{"compound": "SrCuAsF7", "space_group": "#11", "method": "DFT (r2SCAN)", "largest site-resolved magnetic moment [μB]": 0.73, "saturation magnetisation μ_0M_s [T]": 0.00, "energy gain of the FM state over the most stable alternative spin configuration [meV per magnetic atom]": -37}
{"compound": "Ba3FeTiN4", "space_group": "C2/c", "method": "DFT (r2SCAN)", "net spin moment [μ_B/atom]": 0.00}
{"compound": "MnFe3Al8", "space_group": "#21", "method": "DFT (r2SCAN)", "compression modulus [GPa]": 109}
{"compound": "hafnium disilicide", "space_group": "#11", "system": "treated as non-magnetic", "method": "DFT (r2SCAN)", "volume per atom [Å³ per atom]": 17.9, "experimental value": "HfSi2 (Cmcm): volume 16.23 Å³/atom (diffraction)"}
{"compound": "Pt2Au2ZrO5", "space_group": "#31", "method": "DFT (r2SCAN)", "net spin moment [μ_B/atom]": 0.00}
{"compound": "Sr3PtTe4", "space_group": "C2/m", "method": "r2SCAN+rVV10", "net spin moment [μ_B/atom]": 0.00}
{"compound": "TiMn2GaC2", "space_group": "#194", "method": "DFT (PBEsol)", "largest site-resolved magnetic moment [μB]": 1.54, "saturation magnetisation μ_0M_s [T]": 0.00, "abs(P(E_F)) [%]": 0.00, "energy gain of the FM state over the most stable alternative spin configuration [meV per magnetic atom]": -4}
{"compound": "LaCu3Sb2", "space_group": "#11", "method": "r2SCAN+rVV10", "E_form [eV atom⁻¹]": -0.50}
{"compound": "CaHg2O3", "space_group": "#193", "method": "DFT (r2SCAN)", "E_form [eV atom⁻¹]": -1.24}
{"compound": "Zn3WO5", "space_group": "P1", "method": "DFT (r2SCAN)", "volume per atom [Å³ per atom]": 11.9}
{"compound": "(103)-oriented Fe9BeAl17 surface", "space_group": "#107", "method": "DFT (r2SCAN)", "γ_surf [J/m2]": 1.67}
{"compound": "(100)-oriented Sc5Co2Pd4Sn2Sb3 surface", "space_group": "#119", "method": "DFT (r2SCAN)", "γ_surf [J/m2]": 1.39}
{"compound": "CuZr2O5", "space_group": "C2", "method": "DFT (r2SCAN)", "net spin moment [μ_B/atom]": 0.00}
{"compound": "indium monoselenide", "space_group": "#15", "method": "r2SCAN+rVV10", "volume per atom [Å³ per atom]": 29.4}
{"compound": "Na2MgMn2P2F2", "space_group": "#139", "method": "DFT (r2SCAN)", "mass density [g/cm^3]": 3.48, "E_hull (compound itself excluded from the hull) [meV per atom]": 18, "cohesive energy of the solid [eV atom⁻¹]": 3.84}
{"compound": "BaSe2S", "space_group": "#35", "method": "r2SCAN+rVV10", "shear modulus [GPa]": 25, "E-modulus [GPa]": 62}